First-principles data

Calculations on MnAl2Si in P4/nmm, No. 129 with DFT-r2SCAN yield a cell volume per atom of 13.2 Å^3/atom.
With DFT-r2SCAN, we obtain for Y8Ru3Pd21 in Fm-3m, No. 225 a cell volume per atom of 17.1 Å^3/atom.
Calculations on K24Ir8O33 in Fmm2 with DFT-r2SCAN yield a cell volume per atom of 17.6 Å^3/atom.
Calculations on LiV26N27 in P-6m2, No. 187 with DFT-r2SCAN yield a cell volume per atom of 8.5 Å^3/atom.
Calculations on Li3CuF6 in Ia-3, No. 206 with r2SCAN+U yield a cell volume per atom of 9.9 Å^3/atom.
With DFT-HSE06, we obtain for AgZn2AlS4 in I-42m a cell volume per atom of 20.6 Å^3/atom.
Calculations on Nb2Mo4PdHg5C4 in R-3m, No. 166 with DFT-r2SCAN yield a cell volume per atom of 15.1 Å^3/atom.
With r2SCAN+U, we obtain for Tl2Cr3O12 in R-3, No. 148 a cell volume per atom of 17.2 Å^3/atom. In the lab, Tl2Cr3O12 (Pbcn) shows a volume of 14.35 Å³/atom (293 K, diffraction).
With HSE06+D3, we obtain for SiSe in Cmcm a cell volume per atom of 23.4 Å^3/atom.
With DFT-r2SCAN, we obtain for PaCo4In in F-43m, No. 216 a cell volume per atom of 14.7 Å^3/atom.
Calculations on AgNi4O8 in I4/m with DFT-r2SCAN yield a cell volume per atom of 9.6 Å^3/atom.
Calculations on TaCoNi2 in I4/mmm, No. 139 with DFT-r2SCAN yield a cell volume per atom of 12.1 Å^3/atom.